First-principles data

| Compound | Space group | System | Theory | Remark | Result | observed |
|---|---|---|---|---|---|---|
| MnS | No. 166 | - | DFT (r2SCAN) | - | largest atomic spin magnetic moment 4.304 Bohr magnetons | MnS (α, Fm-3m): ordered moment = 5 μB (for Mn, low temperature, neutron diffraction) |
| wurtzite BeO | P63mc | +0.8% uniaxial strain along [0001] | DFT (PBE) | - | orientationally averaged electronic relative permittivity ε_r,∞ 3.098 | unstrained BeO (alpha, P63mc): electronic permittivity = 3 (300 K, approximate) |
| ordered Sn₀.₅Si₄.₅C | No. 143 | -2% isotropic strain within the (0001) plane | PET-OMAD-S (machine-learned potential) | - | V/N 16.5 Å³/atom | - |
| MnPbO3 | R-3c | at 2.5 GPa | DFT (PBE) | - | N(E) within ~0.2 eV of E_F 0.268 states/eV per atom; electron spin polarization in an energy window around E_F 89.82 %; largest atomic spin magnetic moment 2.997 Bohr magnetons | - |
| B2 CoFe | - | -1% isotropic strain within the (001) plane | SevenNet-l3i5 (machine-learned potential) | without LO-TO splitting | top zone-centre optical mode 180 cm^-1 | - |
| TiBiO₃ | No. 221 | - | DFT (r2SCAN) | - | net spin moment 0.05 Bohr magnetons per atom | - |
| HfMn₂ | No. 194 | - | DFT (PBE) | doubtful: it includes the strain energy of another functional's geometry | ΔE_f -0.26 eV per atom | formation enthalpy = -60.9 kJ/mol (powder, high-temperature direct synthesis calorimetry) |
| LiPtGa2 | Fm-3m | - | DFT (PBE) | without LO-TO splitting | top zone-centre optical mode 340 cm^-1 | - |